HSE06 gives trigonal Zn₅Sb₂Br₄ (space group P31m) a calculated band gap Eg of 1.83 eV. HSE06 predicts that orthorhombic CuAcOS (space group Cmme) has a calculated band gap Eg of 2.45 eV. HSE06 predicts that tetragonal Pb₂ZrTiO₆ (lead zirconate titanate 50/50) (space group P4mm) has a calculated band gap Eg of 3.06 eV. HSE06 gives monoclinic Cs₂GeOSe₂ (space group C2/m) a calculated band gap Eg of 3.38 eV. r2SCAN predicts that InAlSiO4 (space group Pna21) has a calculated band gap Eg of 2.65 eV. HSE06 predicts that orthorhombic CaBrCl (calcium bromide chloride) (space group Pmn2₁) has a calculated band gap Eg of 5.98 eV. HSE06 predicts that rhombohedral Li₂ZrC₃N₆ (space group R3̄c) has a calculated band gap Eg of 3.45 eV. HSE06 gives BiI2Br (space group Pnma) a calculated band gap Eg of 2.41 eV. HSE06 gives orthorhombic AgSr₂LiSb₂ (space group Pmmn) a calculated band gap Eg of 0.90 eV. HSE06+D3 gives monoclinic CuGe₂P₃ (space group Cc) a calculated band gap Eg of 0.72 eV. Measurements on CuGe2P3 (phase not stated) find a band gap of 0.9 eV (298 K). HSE06 predicts that orthorhombic RhSbTe (space group Pmn2₁) has a calculated band gap Eg of 0.00 eV. HSE06 predicts that rhombohedral Pb₂Si₂PoO₈ (space group R3̄m) has a calculated band gap Eg of 3.27 eV. r2SCAN predicts that tetragonal MoHfSb (space group I4/mmm) has a calculated band gap Eg of 0.00 eV. HSE06 gives rhombohedral ZnBa₂TeO₆ (space group R3̄m) a calculated band gap Eg of 4.00 eV. In the lab, ZnBa2TeO6 (R-3m) shows a band gap of 3.52 eV (12-layer polytype, powder, UV-visible absorption). HSE06 predicts that monoclinic Cd₃(BO₃)₂ (cadmium orthoborate) (space group C2/m) has a calculated band gap Eg of 2.65 eV. HSE06 predicts that monoclinic Ta₃Ca₄NaS₁₂ (space group P2₁/c) has a calculated band gap Eg of 3.46 eV.